DFT results

Crystal & Symmetry & System & Functional & Volume [Å³ per atom] & observed \\
\hline
NaCuSe & P4/nmm & - & PET-MAD-S 1.6 (machine-learned potential) & 18.6 & volume = 19.11 Å³/atom (diffraction) \\
Cs$_2$HgS$_2$ & Pbam & (010)-plane biaxial strain: +1.2% & MACE-MPA-0 (machine-learned potential) & 39.6 & - \\